Calculated properties

IrRu6 (R-3m), on the lattice of IrCo6 by DFT-PBEsol -> density of electronic states g(E) within roughly 0.2 eV on either side of the Fermi level 0.766 states/eV per atom
γ''-NbNi₃ (#139), uniaxial [001] strain of +2% by DFT-PBEsol -> density of electronic states g(E) within roughly 0.2 eV on either side of the Fermi level 0.414 states/eV per atom, mean magnitude of the group velocity on the Fermi surface 4.041 10⁵ m/s, strain energy per atom 3.170 meV per atom, axial stress under uniaxial loading (tensile positive) 4.499 GPa
ZrRuFeGe (F-43m) by MACE-MPA-0 (machine-learned potential) -> isotropic aggregate V_P 5.778 km/s, speed of sound (shear waves, polycrystal) 2.968 km/s, elastic Debye temperature θ_D 403.4 K
S₃Sb₂ (#167) by WC -> theoretical min. direct gap 0.929 eV; vs experiment: S3Sb2 (Pnma): smallest direct gap = 1.72 eV (single crystal, direct, optical absorption)
AgGaTe₂ (#140) by DFT-r2SCAN -> atomic volume 27 A^3/atom; vs experiment: AgGaTe2 (I-42d): volume = 29.51 Å³/atom (diffraction)
Ga4AlAs5 (I-4), +1% biaxial strain in the (001) plane by DFT-r2SCAN -> atomic volume 23 A^3/atom
Co₄GaGe₂Li (#123) by DFT-PBEsol -> theoretical VBM–CBM gap 0.0 eV
Ag₄Ca₂In₃Mg (#115) by PET-MAD-S 1.6 (machine-learned potential) (remark: without LO-TO splitting) -> ω_max(Γ) 229 cm⁻¹
wurtzite-derived N₂SiZn, strained +1.5% in shear between [001] and [100] by DFT-PBEsol -> conduction-band effective mass 0.33 m_e
Pd3ZrSSe4 (P3m1) by DFT (LDA) (remark: doubtful: it includes the strain energy of another functional's geometry) -> formation energy from the elements -0.5 eV atom⁻¹
GaY (#63), uniaxial [100] strain of -2% by PET-OMAD-S (machine-learned potential) -> atomic volume 23 A^3/atom; vs experiment: unstrained GaY (Cmcm): volume = 23.79 Å³/atom (diffraction)
TaPd2Ni (I4/mmm) by DFT-PBEsol (remark: without LO-TO splitting) -> ω_max(Γ) 243 cm⁻¹
La4SnPTe2 (P2/m) by SevenNet-0 (machine-learned potential) -> bulk modulus 56 GPa
AgHgIS (#51), +2.4% (001) biaxial strain by DFT-HSE06 -> conduction-band effective mass 0.26 m_e
Ba2CaMoO6 (I4/m) by DFT-PBEsol -> theoretical VBM–CBM gap 2.2 eV
GeO₄Ti (#82) by vdW-DF2 -> formation energy from the elements -2.5 eV atom⁻¹
Br₂Mg (#122) by DFT-r2SCAN (remark: doubtful) -> harmonic mean of the directional hole effective masses 4.194 m_e
Al2PbZrO6 (R3), R3 order with 54% unlike pairs by DFT-r2SCAN -> formation energy from the elements -2.9 eV atom⁻¹
BrCdCl₂Rb (#123) by GW (G0W0@HSE06) -> theoretical min. direct gap 4.597 eV
Au₄Cu₃Ru (#47) by DFT-r2SCAN -> density of electronic states g(E) within roughly 0.2 eV on either side of the Fermi level 0.410 states/eV per atom
CaLa2Zn6 (P6/mmm) by DFT-HSE06 (remark: doubtful: it includes the strain energy of another functional's geometry) -> formation energy from the elements -0.3 eV atom⁻¹
Ba₂S₆SnTe (#31) by LAK (remark: doubtful: it includes the strain energy of another functional's geometry) -> formation energy from the elements -1.1 eV atom⁻¹
MnNiSi (#194), under an applied pressure of 6 GPa by DFT-PBEsol -> relative volume variation -2.887 %
AuIn2 (Fm-3m), -1.5% uniaxial strain along [111] by WC -> density of electronic states g(E) within roughly 0.2 eV on either side of the Fermi level 0.347 states/eV per atom, mean magnitude of the group velocity on the Fermi surface 11.39 10⁵ m/s
FeLaO₆SnSr (#7) by DFT-HSE06 (remark: not the ground state) -> theoretical VBM–CBM gap 3.3 eV
Cl₆InTl (#5), -3.6% (001) biaxial strain by M05 -> theoretical VBM–CBM gap 5.0 eV
As₃Ga₅InSb₃ (#25) by DFT-PBEsol -> bulk modulus 56 GPa
Mo₃PtS₇Te (#6), +2.4% [100] uniaxial strain, lateral dimensions fixed by rev-vdW-DF2 (remark: doubtful: the average over energy may be far from the value at the Fermi level itself, and can even change the other way) -> density of electronic states g(E) within roughly 0.4 eV on either side of the Fermi level 0.176 states/eV per atom
As₂Mn₆Ni (#189) by DFT-PBEsol (remark: doubtful) -> formation energy from the elements 0.0 eV atom⁻¹
CoTa₂ (#140) by TM (remark: doubtful: the average over energy may be far from the value at the Fermi level itself, and can even change the other way) -> density of electronic states g(E) within roughly 0.2 eV on either side of the Fermi level 0.868 states/eV per atom
Ga₂Sr (#191), uniaxial [11̄00] strain of +4.5% by DFT-r2SCAN -> mean strain normal to the load axis -0.751 %
Au₂Ni (#63) by DFT (LDA) (remark: doubtful: it includes the strain energy of another functional's geometry) -> formation energy from the elements 0.1 eV atom⁻¹